Simulation summary

r2SCAN predicts that GeSTh in P4/nmm, no. 129 has a volume per atom of 22.6 Å³ per atom. Experimentally, GeSTh (I4/mmm) has a volume of 22.18 Å³/atom (diffraction).